Crystal  Space group  System  Functional  Remark  Result  lab value
ZnAu2Ni  Pmmm  -  r²SCAN  without LO-TO splitting  highest zone-center phonon 200 cm-1  -
AuPd  Pmma  -  N12  -  density of states within about 0.2 eV of the Fermi level 0.651 states/eV per atom; mean Fermi velocity 4.082 10⁵ m/s  -
CB4Cl6O  R3m  at p = 3 GPa  vdW-DF2  -  volume 19 Å³/atom  CB4Cl6O (R3m) at ambient pressure: volume = 22.69 Å³/atom (292 K, diffraction)
HgMn2Y  R3m  -  GGA-PBEsol  doubtful  density of states within about 0.2 eV of the Fermi level 1.026 states/eV per atom; mean Fermi velocity 1.851 10⁵ m/s; spin polarisation near the Fermi level -27.84 %; largest spin moment on one atom 2.560 μB  -